crystal, symmetry, case, theory, result, experiment
BiSr2SbO6, "R-3, #148", -, r2SCAN meta-GGA, lowest zone-center optical phonon frequency (negative if imaginary) 68.95 cm⁻¹, -
tetragonal ZnP2, -, -, DFT (PBEsol), lowest zone-center optical phonon frequency (negative if imaginary) 57.55 cm⁻¹; ⟨ε_∞⟩ 10.31; static refractive index n(0) averaged over directions 3.211, "refractive index = 3.115 (single crystal, at 632.8 nm, along c, 293 K)"
SiC, "Imm2, #44", external pressure of 8 GPa, SCAN, calculated band gap 0.45 eV, "SiC (6H, P63mc) at ambient pressure: band gap = 2.86 eV (298 K, indirect)"
Ag2ZnI4, I-4, -, r2SCAN+SOC, m_e* 0.25 m₀, -
VAl, P21/m, -, DFT (PBEsol), N(E) within ~0.2 eV of E_F 0.711 states/eV per atom; Fermi-surface average of v_F 2.668 10⁵ m/s; Hill shear modulus 77.69 GPa; Young's modulus (Voigt–Reuss–Hill average) 199.0 GPa; Poisson's ratio (Voigt–Reuss–Hill average) 0.281; isotropic aggregate V_P 7.399 km/s, -
RhTi2, "I4/mmm, #139", (001) plane strained biaxially by -1.2%, HSE06 hybrid DFT, lowest zone-center optical phonon frequency (negative if imaginary) 180.4 cm⁻¹, -
Al3PSb2, Imm2, +3% biaxial strain in the (001) plane, PBEsol+D3, cell volume per atom 26.6 Å³ per atom, -
BiAgBaSr, "F-43m, #216", -, PET-OMAD-S (machine-learned potential), Hill shear modulus 17.38 GPa; Young's modulus (Voigt–Reuss–Hill average) 44.03 GPa; elastic tensor component C11 58.75 GPa; elastic tensor component C12 17.85 GPa; elastic tensor component C44 15.58 GPa; Poisson's ratio (Voigt–Reuss–Hill average) 0.267, -
Cd2Fr2BrCl5, "Amm2, #38", -, LDA+U, directional harmonic mean hole mass ⟨1/m_h*⟩⁻¹ 1.296 m₀, -
Ga2La3, "I4/mmm, #139", (001) plane strained biaxially by -3%, WC, N(E) within ~0.2 eV of E_F 1.050 states/eV per atom; E_strain 4.367 meV per atom; mean biaxial stress (tension positive) -0.745 GPa, -
AuAg9, "P4/mmm, #123", -, PET-OMat-S (machine-learned potential), lowest zone-center optical phonon frequency (negative if imaginary) 27.43 cm⁻¹, -
Nb3Ta2HfC6, "P4mm, #99", -, HSE06 hybrid DFT, N(E) within ~0.4 eV of E_F 0.279 states/eV per atom, -